First-principles data

monoclinic SbNbO$_{4}$ in #14, starting from the P-1 structure / GGA-PBEsol (remark: without LO-TO splitting) / ω$_{max}$(Γ): 860 cm^-1
rhombohedral ordered Sc$_{0.5}$Ga$_{0.5}$N in #166 / GGA-PBE (remark: without LO-TO splitting) / ω$_{max}$(Γ): 620 cm^-1
hcp Ru in P63/mmc, +1.12% shear strain between [0001] and [1-100] / GFN1-xTB (tight binding) (remark: without LO-TO splitting) / ω$_{max}$(Γ): 202 cm^-1
hexagonal Na$_{6}$AsBi in #187 / GGA-PBE (remark: without LO-TO splitting) / ω$_{max}$(Γ): 199 cm^-1
trigonal NbS$_{2}$ in #164, biaxially strained by +3% in the (0001) plane / GFN1-xTB (tight binding) (remark: without LO-TO splitting) / ω$_{max}$(Γ): 332 cm^-1 [experiment: unstrained NbS2 (3-layer polytype, R3m): highest zone-centre phonon = 450 cm⁻¹ (Raman spectroscopy)]
CrAsO4 in I-4 / CHGNet 0.3.0 (machine-learned potential) (remark: without LO-TO splitting) / ω$_{max}$(Γ): 782 cm^-1
Co2Br3I in P-6m2 / SevenNet-0 (machine-learned potential) (remark: without LO-TO splitting) / ω$_{max}$(Γ): 186 cm^-1
cubic FeRu in #221 / GGA-PBE (remark: without LO-TO splitting) / ω$_{max}$(Γ): 190 cm^-1
hexagonal HfB$_{2}$, at p = 12 GPa / PET-OMAD-S (machine-learned potential) (remark: without LO-TO splitting) / ω$_{max}$(Γ): 819 cm^-1
WMoAl10 in P312 / PET-OMat-S (machine-learned potential) (remark: without LO-TO splitting) / ω$_{max}$(Γ): 392 cm^-1
orthorhombic Ca$_{3}$SiSe in #74 / r²SCAN (remark: without LO-TO splitting) / ω$_{max}$(Γ): 283 cm^-1
tetragonal Cs$_{3}$BrI$_{2}$ in #123, biaxially strained by +1% in the (001) plane / MACE-MPA-0 (machine-learned potential) (remark: without LO-TO splitting) / ω$_{max}$(Γ): 115 cm^-1
monoclinic TaHfC$_{2}$ in #10 / MACE-MPA-0 (machine-learned potential) (remark: without LO-TO splitting) / ω$_{max}$(Γ): 681 cm^-1
Al4PSb3 in Pmm2, +2% biaxial strain in the (001) plane, other dimensions held / MACE-MPA-0+D3(BJ) (machine-learned potential) (remark: without LO-TO splitting) / ω$_{max}$(Γ): 364 cm^-1
cassiterite (SnO$_{2}$), biaxially strained by -1% in the (001) plane / GGA-PBE (remark: without LO-TO splitting) / ω$_{max}$(Γ): 724 cm^-1 [experiment: unstrained SnO2 (rutile, P42/mnm): highest zone-centre phonon = 777 cm⁻¹ (single crystal, B2g mode)]
rock-salt VH in Fm-3m / GGA-PBE (remark: without LO-TO splitting) / ω$_{max}$(Γ): 996 cm^-1